{"formula": "wurtzite-stannite Cu2MgSiS4", "xc": "an optimally tuned hybrid (PBE-based, with a spin-orbit correction)", "calculated band gap indirectness (E_dir − Eg) from the optimally tuned hybrid [eV]": 0.00}
{"formula": "TiReSi", "sg": "P-62m", "xc": "DFT-r2SCAN", "formation enthalpy [eV per atom]": -0.8}
{"formula": "trigonal V6C5", "xc": "DFT-r2SCAN", "formation enthalpy [eV per atom]": -0.7}
{"formula": "Sr2(CN2)F2", "sg": "P-3m1", "case": "(01-12) face", "xc": "r2SCAN+rVV10", "surface energy [J/m^2]": 0.7}
{"formula": "NiB2O4", "sg": "C2/c", "xc": "DFT-r2SCAN", "bulk elastic modulus [GPa]": 215}
{"formula": "Tc2Co3Al", "sg": "Cmmm", "case": "nonmagnetic calculation", "xc": "DFT-r2SCAN", "formation enthalpy [eV per atom]": 0.0}
{"formula": "BaCaGe", "sg": "Pnma", "xc": "DFT-HSE06", "calculated minimum direct energy gap [eV]": 0.66, "calculated band gap in the presence of spin-orbit coupling [eV]": 0.66}
{"formula": "Ba2NiUO6", "sg": "Fm-3m", "xc": "r2SCAN+U", "mass density [g/cc]": 7.61, "energy above the lowest-energy combination of other phases [meV per atom]": -11}
{"formula": "ZrAgIn2", "sg": "P4/mmm", "xc": "DFT-r2SCAN", "net magnetic moment μ [μB/atom]": 0.0}
{"formula": "ScNi4As2", "sg": "P42/mnm", "xc": "DFT-r2SCAN", "net magnetic moment μ [μB/atom]": 0.0}
{"formula": "YFe2Ga", "sg": "Pmma", "xc": "DFT-r2SCAN", "net magnetic moment μ [μB/atom]": 1.1}
{"formula": "FeCo", "sg": "R-3m", "case": "(01-12) surface", "xc": "DFT-r2SCAN", "surface energy [J/m^2]": 2.3}
{"formula": "Cu2SiS3", "sg": "Cmc21", "xc": "AMSET (on r2SCAN's bands)", "electron mobility in the cell [cm²/(V s)]": 200.0, "hole drift mobility in the PV cell [cm²/(V s)]": 139.4}
{"formula": "tetradymite-type Sb2Te2Se", "xc": "DFT-HSE06", "remark": "without spin-orbit coupling", "calculated band gap [eV]": 0.3, "lab value": "band gap = 0.34 eV (296 K, optical transmission)"}
{"formula": "ScAlCO", "sg": "P63mc", "xc": "AFQMC on the volume (with the RPA's size correction)", "B_AFQMC [GPa]": 190, "V_AFQMC [A^3/atom]": 11.60, "AFQMC volume correction [%]": 0.0, "lab value": "ScAlCO (R-3m): volume = 11.55 Å³/atom (293 K, diffraction)"}
{"formula": "FeRh5Al6", "sg": "P-3m1", "case": "double counting: fixed, bands: pbesol, kelvin: 600", "xc": "PBEsol+DMFT at 600 K with a fixed double counting, paramagnetic", "paramagnetic DMFT band gap [eV]": 0.0, "m*/m_DFT from DMFT": 1.31, "Sommerfeld coefficient γ per formula unit from DMFT [mJ/(mol K²)]": 7.9, "largest persistent on-site moment along one axis in the paramagnetic DMFT solution [μ_B]": 0.28, "maximum root-mean-square z component of the instantaneous local moment in DMFT [μ_B]": 1.64}